First-principles data

the Cd4FeOSe4 (100) surface (space group #82) (thickness t = 18.1 Å) was studied in v2-sregTM, where its computed band-gap energy equals 0.00 eV.
the Mn4AlSnC2 (11-20) surface (space group #187) (thickness t = 5.9 Å) was studied in HISS (remark: not the ground state), where its computed band-gap energy equals 0.00 eV.
The (010) surface of SrPt2InSb (space group P21/m) (6.8 Å film) was studied in r²SCAN+SOC, where its computed band-gap energy equals 0.00 eV.
NbMo2Se4Te2 (space group Cm) was studied in rVV10, where its computed band-gap energy equals 0.00 eV.
Within HSE, the WMoPt4 (110) surface (space group #123) (thickness t = 5.8 Å) is found to have a computed band-gap energy of 0.00 eV.
Within LDA, the (010) surface of Zn2SnAs3 (space group Cc) (18.3 Å film) is found to have a computed band-gap energy of 0.00 eV.
Within GGA-PBEsol, the MgIr2Sn2 (10-10) surface (space group #164) (thickness t = 11.6 Å) is found to have a computed band-gap energy of 0.00 eV.
Rh4BiP3S4 (space group #146) was studied in PBE0, where its computed band-gap energy equals 2.32 eV.
The (110) surface of Au5Zn4Ge (space group P4/mmm) (9.1 Å film) was studied in HISS, where its computed band-gap energy equals 0.00 eV.
Within HSE12s, the Gd2CoAl4Ge2 (001) surface (space group #139) (thickness t = 9.7 Å) is found to have a computed band-gap energy of 0.00 eV.
the Zr2Co2Sn (100) surface (space group #65) (thickness t = 3.9 Å) was studied in HSE, where its computed band-gap energy equals 0.00 eV.
Within HSE, the InSb2Se (010) surface (space group #2) (thickness t = 7.0 Å) is found to have a computed band-gap energy of 1.55 eV.
IrIn2O6 (space group #136) was studied in LDA, where its computed band-gap energy equals 0.00 eV.
Within HSE, the YAg8 (110) surface (space group #139) (thickness t = 12.4 Å) is found to have a computed band-gap energy of 0.00 eV.
Within optB88-vdW, the Pb3Sn2SSe4 (100) surface (space group #139) (thickness t = 4.2 Å) is found to have a computed band-gap energy of 1.28 eV.
Within HISS, the Mg4GaSn (101) surface (space group #123) (thickness t = 11.4 Å) is found to have a computed band-gap energy of 0.00 eV.
Within HSEsol, ZnCuSn2O6 (space group R3) is found to have a computed band-gap energy of 0.00 eV.
Experimentally, bulk Si (diamond structure, Fd-3m) has a band gap of 1.1 eV (0 K). Within GW (G₀W₀@r²SCAN), the diamond cubic silicon (311) surface (9.8 Å thick hydrogen-passivated film) is found to have a computed band-gap energy of 2.39 eV.
Within HSE, the Ru2AuAl3 (110) surface (space group #123) (thickness t = 4.3 Å) is found to have a computed band-gap energy of 0.00 eV.
The (100) surface of YTaAl (space group P4/nmm) (8.1 Å film) was studied in HSE, where its computed band-gap energy equals 0.00 eV.
the Zr4Mn (101) surface (space group #87) (thickness t = 8.9 Å) was studied in HSE, where its computed band-gap energy equals 0.00 eV.
Measurements on bulk PbSnO3 (Fd-3m) find a band gap of 2.8 eV (powder, UV-vis diffuse reflectance). The (11-20) surface plane of PbSnO3 (lead metastannate) (space group #167) (thickness t = 11.6 Å) was studied in r²SCAN, where its computed band-gap energy equals 1.68 eV.
Within TASK, Pb4SeTe3 (space group Cmmm) is found to have a computed band-gap energy of 1.44 eV.
the ScRh6Ga5 (010) surface (space group #65) (thickness t = 12.8 Å) was studied in optB88-vdW, where its computed band-gap energy equals 0.00 eV.
Within LDA, NbW2Mo4 (space group #69) is found to have a computed band-gap energy of 0.00 eV.
the FeBi2F8 (100) surface (space group #12) (thickness t = 9.3 Å) was studied in HSE, where its computed band-gap energy equals 2.08 eV.
Hg2Zn3S3Te2 (space group #8) was studied in HSE, where its computed band-gap energy equals 0.86 eV.
Within GGA-PBEsol, LaCoSi3 (space group I4mm) is found to have a computed band-gap energy of 0.00 eV.
The (100) surface of HfNiSi3 (space group Cmmm) (7.7 Å film) was studied in HSE, where its computed band-gap energy equals 0.00 eV.
Within HSE, NaLiN6 (space group #10) is found to have a computed band-gap energy of 5.16 eV.
A film, in (11-20) orientation, of Pt2Al3 (≈8-Å-thick layer) was studied in r²SCAN, where its computed band-gap energy equals 0.00 eV.
RuIr2 (space group #71) was studied in PBEsol+DMFT, where its computed band-gap energy equals 0.00 eV.